HSEsol run on monoclinic strontium magnesium fluoride (space group P2_1) finished: volume = 13 Å³ per atom; vs measured: volume 13.20 Å³/atom (150 K, diffraction)
revTPSS run on rock-salt RbI (space group Fm-3m) (remark: without LO-TO splitting) finished: highest zone-center phonon = 66 cm⁻¹; vs measured: RbI (Fm-3m): highest zone-centre phonon 76 cm⁻¹ (film, far-infrared transmission)
GGA-PBE run on orthorhombic strontium hydroxide (space group Pnma) finished: volume = 12 Å³ per atom
r²SCAN run on cubic LiIn (space group Fd-3m) finished: elastic constant C33 = 47.4 GPa, elastic constant C44 = 37.8 GPa, elastic constant C66 = 37.8 GPa; vs measured: C44 26.66 GPa (single crystal, 293 K, ultrasonic)
r²SCAN run on calcium oxide, geometry optimized at the r²SCAN-D4 level (remark: of the electrons alone, at long wavelengths) finished: refractive index = 1.88, birefringence = 0.000; vs measured: refractive index 1.838 (lime, at 589 nm)
vdW-DF2 run on monoclinic GdCOB (space group Cm) finished: bulk modulus = 97 GPa
revPBE run on monoclinic Ba3Ta2Se9 (space group P2_1/c) (remark: it relaxed far from the starting structure) finished: formation energy = -1.3 eV per atom
optB86b-vdW run on orthorhombic arsenic pentoxide finished: volume = 12 Å³ per atom; vs measured: volume 12.07 Å³/atom (diffraction)
DFT-LDA run on orthorhombic indium(I) iodide (space group Cmcm) finished: electronic permittivity = 12.3; vs measured: electronic permittivity 7.7
PBE+D3 run on orthorhombic Rb3Ti3O(PO4)3(P2O7) (space group Pca2_1) finished: formation energy = -2.6 eV per atom
PBE+D3 run on B2 TiNi (space group Pm-3m) finished: magnetic moment = 0.0 μB per atom
r2SCAN+D4 run on orthorhombic lithium perchlorate (space group Pnma) finished: volume = 12 Å³ per atom; vs measured: volume 11.91 Å³/atom (173 K, diffraction)